When trigonal lithium scandium sulfide (LiScS2) (P3m1) is calculated with DFT (r2SCAN) (remark: without LO-TO splitting), the highest zone-center phonon frequency is 413 cm⁻¹.
We ran r²SCAN+D4 on hexagonal GeSb2Te4 (R-3m) and found that its density-of-states mass of the electrons is 0.94 mₑ, its electrons' least distance to the next band, among the states near their edge is 0.00 eV, its electron mass in the lightest direction is 0.12 mₑ, its electron mass in the heaviest direction is 0.44 mₑ, its electrons' distance to the next band at their edge is 0.13 eV and its density-of-states mass of the holes is 0.16 mₑ.
We ran HSE06, of the electrons alone, at long wavelengths on hexagonal lithium radium fluoride (LiRaF3) (P63/mmc) and found that its birefringence is 0.009 and its refractive index is 1.570.
When PdGa (P213) is calculated with a learned potential, at 300 K with vibrations, on a structure that the potential relaxed and DFT didn't, the volume at 300 K with vibrations by a learned potential is 14.67 Å³ per atom. Experiment gives PdGa (P213) a volume of 14.68 Å³/atom (295 K, diffraction).
We ran hybrid DFT (HSE06) on CsZnSb (P21/c) and found that its computed least direct gap is 1.34 eV.
We ran DFT (r2SCAN) on BaMg2Pb2 (I4/mmm) and found that its net magnetic moment is 0.00 μB per atom.
When triclinic rubidium tungsten sulfide (RbW4S8) (P-1) is calculated with r²SCAN+rVV10, the root-mean-square Fermi velocity is 4.43 10⁵ m/s, the resistivity times mean free path is 89.2 10⁻¹⁶ Ω m², the highest plasma frequency is 2.70 eV and the ratio of the highest to the middle plasma frequency is 7.1.
When trigonal thorium iridium phosphide (ThIrP) (P3m1) is calculated with DFT (PBEsol), the volume is 19.4 Å³ per atom.
We ran HSE06+D3 on orthorhombic SbSBr (Pnma) and found that its volume is 25.2 Å³ per atom. As measured, it has a volume of 26.01 Å³/atom (diffraction).
We ran r²SCAN+rVV10, from the optical spectrum on tetragonal AcSbO (P4/nmm) and found that its plasma energy of the free electrons is 5.65 eV.
When tetragonal BaBr2Cl4 (I4/mmm) is calculated with hybrid DFT (HSE06), the computed band gap is 2.60 eV.
When orthorhombic BiBr2Cl (Pnma) is calculated with r²SCAN+rVV10, the formation energy is -0.92 eV per atom.